Compound	Space group	System	Method	Volume [Å³ per atom]	measured
CsCl-type GaRu	-	-	revTPSS	13.4	volume 13.64 Å³/atom (diffraction)
Cu4O4SSc4Se3	P4mm	-	GGA-PBEsol	14.1	-
As4In2MgSn	I-42m	(001) plane strained biaxially by +1%	r²SCAN	28.3	-
S2SeZr3	R32	-	WC	18.3	-